Calculated properties

At the r2SCAN+rVV10 level, Y₂Bi₂O (yttrium bismuth oxide) (space group C2/m, #12) shows a mean atomic volume of 25.5 Å³ per atom.
According to r2SCAN meta-GGA, Ca₂B₂O₅ (space group P-1, #2) has a mean atomic volume of 12.2 Å³ per atom. In the lab, Ca2B2O5 (P21/c) shows a volume of 11.91 Å³/atom (293 K, diffraction).
According to vdW-DF-cx, Ba3Cu4P2 (space group P-3m1) has a mean atomic volume of 23.0 Å³ per atom.
At the r2SCAN meta-GGA level, Chevrel-phase PrMo₆S₈ shows a mean atomic volume of 18.7 Å³ per atom.
At the r2SCAN+rVV10 level, ZrSn2Se4 (space group Pbam) shows a mean atomic volume of 28.6 Å³ per atom.
According to r2SCAN meta-GGA, HfTa2B2C2 (space group P-6m2) has a mean atomic volume of 10.6 Å³ per atom.
At the r2SCANh level, Bi₂Ti₅Sn₁₇O₄₈ (bismuth titanium tin oxide) (space group P1, #1) shows a mean atomic volume of 11.9 Å³ per atom.
According to r2SCAN meta-GGA, MnCoPtSn intermetallic (space group Pmmn, #59) has a mean atomic volume of 15.1 Å³ per atom.
At the r2SCAN meta-GGA level, SnSi (space group F-43m) shows a mean atomic volume of 27.2 Å³ per atom.
According to r2SCAN+rVV10, La₅Cu₃GaSi₄BrF (space group R3m, #160) has a mean atomic volume of 22.3 Å³ per atom.
At the r2SCAN+U level, K₃WO₅ (potassium tungsten oxide) (space group C2/c, #15) shows a mean atomic volume of 18.3 Å³ per atom.
According to r2SCAN+rVV10, NaZn₃InTe₅ (sodium zinc indium telluride) (space group P2₁3, #198) has a mean atomic volume of 29.3 Å³ per atom.
At the r2SCAN meta-GGA level, ZnAl₂P₂S (space group P3m1, #156) shows a mean atomic volume of 20.3 Å³ per atom.
According to r2SCAN meta-GGA, Pt₃Cu₅ intermetallic (space group P6₃/mmc, #194) has a mean atomic volume of 13.2 Å³ per atom.
At the r2SCAN meta-GGA level, Mn₂Ni₂Sn₃ intermetallic (space group Pnma, #62) shows a mean atomic volume of 17.2 Å³ per atom.
At the r2SCAN meta-GGA level, PdAlO₂ (palladium aluminum oxide) (space group R-3m, #166) shows a mean atomic volume of 10.4 Å³ per atom.
At the DFT (PBEsol) level, Pa₄Ge₃ (protactinium germanide) (space group I-43d, #220) shows a mean atomic volume of 22.4 Å³ per atom.
According to r2SCAN meta-GGA, Cs₂NaGdHF₅ (space group Amm2, #38) has a mean atomic volume of 18.9 Å³ per atom.
At the HSE06 hybrid DFT level, CsDyTe2 (space group R-3m) shows a mean atomic volume of 39.6 Å³ per atom.
At the r2SCAN+rVV10 level, InSb3S6 (space group Cmc21) shows a mean atomic volume of 26.1 Å³ per atom.
At the r2SCAN+rVV10 level, ordered Ga₀.₂Al₀.₈N (space group P6₃mc, #186) shows a mean atomic volume of 10.6 Å³ per atom.
At the r2SCAN meta-GGA level, ThNiGe (thorium nickel germanide) (space group P6₃/mmc, #194) shows a mean atomic volume of 20.0 Å³ per atom.
According to r2SCAN meta-GGA, Ra2Zr6N9 (space group P-1) has a mean atomic volume of 15.5 Å³ per atom.
According to r2SCAN meta-GGA, HfW₂C₃ (hafnium tungsten carbide) (space group P6₃/mmc, #194) has a mean atomic volume of 10.9 Å³ per atom.
According to r2SCAN meta-GGA, Ba₂MgB₆O₁₂ (space group R-3, #148) has a mean atomic volume of 11.4 Å³ per atom. In experiments on Ba2MgB6O12 (R-3), the volume is 11.57 Å³/atom (293 K, diffraction).
According to r2SCANh, BeGeN₂ (space group Pna2₁, #33) has a mean atomic volume of 9.1 Å³ per atom.
According to optB86b-vdW, HfW17S36 (space group P-6m2) has a mean atomic volume of 18.1 Å³ per atom.
At the r2SCANh level, Lu₁₅MgTi₇VO₄₀ (space group P1, #1) shows a mean atomic volume of 13.8 Å³ per atom.
At the r2SCAN meta-GGA level, Li₃Mg₂Ir intermetallic (space group R-3m, #166) shows a mean atomic volume of 15.8 Å³ per atom.
At the r2SCAN meta-GGA level, LaNiBH (space group P4/nmm) shows a mean atomic volume of 13.7 Å³ per atom.
At the r2SCAN meta-GGA level, Al₅Mo₇N₁₄ (aluminum molybdenum nitride) (space group C222₁, #20) shows a mean atomic volume of 9.6 Å³ per atom.
At the r2SCAN meta-GGA level, LaIr₂Ga₃ intermetallic (space group Cmcm, #63) shows a mean atomic volume of 18.3 Å³ per atom.